Calculated properties

formula; symmetry; system; functional; result; observed
RbNaMgCl4; I4mm; -; GGA-PBEsol; conduction-band effective mass 0.40 mₑ; -
mercury telluride; F-43m, No. 216; -; r²SCAN; "modulus of rigidity (Hill average) 13.57 GPa; Young's modulus (Voigt–Reuss–Hill average) 36.57 GPa; single-crystal elastic constant C11 50.14 GPa; single-crystal elastic constant C12 34.92 GPa; single-crystal elastic constant C44 19.97 GPa; Hill-averaged Poisson ratio 0.348"; shear modulus 14.7 GPa, Young's modulus 39.4 GPa (290 K, Hill average from single-crystal stiffnesses), C11 54.8 GPa (zincblende, 290 K), C12 36.6 GPa (cubic), C44 21.16 GPa (single crystal, 290 K, ultrasonic), Poisson's ratio 0.344 (isotropic average of measured elastic constants)
Al1 Au1 Ti1; F-43m, No. 216; -; EAM (force field); cell volume per atom 21 Å^3/atom; -
Ge2 N1 Sc2 Y2; I4/mmm, No. 139; -; PET-OMat-S (machine-learned potential); ΔEf -1.2 eV atom⁻¹; -
InAl2Ga2PAs4; Cm; -; HSE; calculated electronic band gap 1.8 eV; -
AgAlO2; P63/mmc; +1% biaxial strain in the (0001) plane; OFR2; "total energy per atom referenced to zero strain 2.316 meV atom⁻¹; average in-plane stress (σxx + σyy)/2 (tensile > 0) 3.516 GPa"; -
lutetium monosilicide; Cmcm, No. 63; -; LDA; DOS near EF (about ±0.2 eV) 0.472 states/eV per atom; -
hexagonal Al4SiC4; -; +0.75% biaxial strain parallel to (0001); GLLB-SC; calculated electronic band gap 2.4 eV; unstrained Al4SiC4 (hexagonal wurtzite-type Al4SiC4, P63mc): band gap 2.5 eV (phase modulated spectroscopic ellipsometry)